{"formula": "rhombohedral VCr2AlO6", "sg": "No. 146", "xc": "DFT (PBE)", "remark": "not the ground state", "shear modulus (Hill average) [GPa]": 110.0, "Young's modulus (Hill average) [GPa]": 282.6, "elastic constant C11 [GPa]": 364.1, "elastic constant C12 [GPa]": 155.0, "elastic constant C13 [GPa]": 148.6, "elastic constant C33 [GPa]": 334.0}
{"formula": "trigonal LaYO3 (lanthanum yttrium oxide)", "sg": "No. 156", "xc": "DFT-LDA", "remark": "without LO-TO splitting", "highest zone-center phonon frequency [cm⁻¹]": 512}
{"formula": "monoclinic InGa2AsBi2", "sg": "No. 8", "xc": "SCAN", "calculated band gap [eV]": 0.00}
{"formula": "Heusler Ni2MnSn", "sg": "Fm-3m", "xc": "DFT (PBEsol)", "net magnetic moment [μB per atom]": 0.99, "experimental value": "saturation moment per atom 1.012 μB (saturation magnetisation)"}
{"formula": "orthorhombic TiSiO4 (titanium orthosilicate)", "sg": "No. 65", "case": "+1% biaxial strain in the (010) plane", "xc": "AM05", "calculated band gap [eV]": 1.09}
{"formula": "orthorhombic CuYS2", "sg": "No. 62", "xc": "hybrid DFT (HSE06)", "calculated smallest direct gap [eV]": 2.196}
{"formula": "trigonal RhCo2Ni", "sg": "No. 156", "xc": "PET-OMat-S (machine-learned potential)", "elastic constant C44 [GPa]": 80.20, "Poisson's ratio (Hill average)": 0.282, "longitudinal speed of sound in a polycrystal [km/s]": 5.756, "transverse speed of sound in a polycrystal [km/s]": 3.169, "elastic Debye temperature [K]": 461.3}
{"formula": "monoclinic ordered Hf0.5Zr0.5O2", "sg": "No. 15", "xc": "DFT-LDA", "volume [Å³ per atom]": 10.7}
{"formula": "trigonal ZrW2N3", "sg": "No. 164", "xc": "SCAN", "remark": "doubtful: it includes the strain energy of another functional's geometry", "formation energy [eV per atom]": -0.46}
{"formula": "trigonal ordered Ge0.75Sn0.25", "sg": "No. 156", "xc": "DFT-LDA", "lowest optical phonon at the zone centre (negative if imaginary) [cm⁻¹]": 37.70}
{"formula": "GaAlN2", "sg": "R-3m", "xc": "rev-vdW-DF2", "formation energy [eV per atom]": -0.77}
{"formula": "rhombohedral Ni2Sb2S3Se3", "sg": "No. 146", "xc": "optB88-vdW", "density of states within about 0.2 eV of the Fermi level [states/eV per atom]": 0.681}
{"formula": "trigonal SnMoSe4", "sg": "No. 164", "xc": "r2SCAN+rVV10", "remark": "doubtful: it includes the strain energy of another functional's geometry", "formation energy [eV per atom]": -0.37}
{"formula": "tetragonal ordered InAs0.5P0.5", "sg": "No. 115", "case": "-1.2% biaxial strain in the (001) plane", "xc": "PET-OMAD-S (machine-learned potential)", "remark": "without LO-TO splitting", "highest zone-center phonon frequency [cm⁻¹]": 302}
{"formula": "trigonal Ba2SrO3", "sg": "No. 164", "case": "at 1 GPa", "xc": "DFT (PBE)", "remark": "without LO-TO splitting", "highest zone-center phonon frequency [cm⁻¹]": 398}
{"formula": "Al4Se3S", "sg": "P3m1", "case": "on the lattice of Ga4Se3S", "xc": "hybrid DFT (HSE06)", "calculated band gap [eV]": 1.69}